DFT results

CePtGa3 in I-4m2 by PBEsol -> volume per atom 18.3 Å³/atom
MgGeO3 in R3m by rev-vdW-DF2 -> volume per atom 12.7 Å³/atom; vs experimental value: MgGeO3 (C2/c): volume = 10.88 Å³/atom (293 K, diffraction)
CaFeH3 in Pm-3m by SevenNet-l3i5 (machine-learned potential) -> volume per atom 8.7 Å³/atom
TaNbN2 in Imm2 by PBE -> volume per atom 10.9 Å³/atom
CdGa2As2 in Cmmm, under 4 GPa by PBE+D3(BJ) -> volume per atom 19.2 Å³/atom
ZnAl2P2I2 in R3m, under 3 GPa by LDA -> volume per atom 23.5 Å³/atom
LiCr3Mn2O8 in R-3m by PBE+U -> volume per atom 10.9 Å³/atom
LiCr3O8 in Pnnm, FM spin arrangement by PBEsol -> volume per atom 11.5 Å³/atom
InGaAsSb in R3m by PBEsol -> volume per atom 28.6 Å³/atom
Cs4TiSnCl12 in P4/mmm, under 2 GPa by PBEsol -> volume per atom 26.7 Å³/atom
Ge5STe4 in I4/mmm by PBE -> volume per atom 25.9 Å³/atom
HgMnTe2 in P-4m2 by LDA -> volume per atom 30.9 Å³/atom
Cd2TiGeO6 in R3 by AM05 -> volume per atom 11.7 Å³/atom
NaAgBi2O6 in R3, at 2 GPa by PBEsol -> volume per atom 13.3 Å³/atom
Ge3Si in P-6m2 by r²SCAN -> volume per atom 22.1 Å³/atom
W6Ni6C in Fd-3m by PBE -> volume per atom 12.5 Å³/atom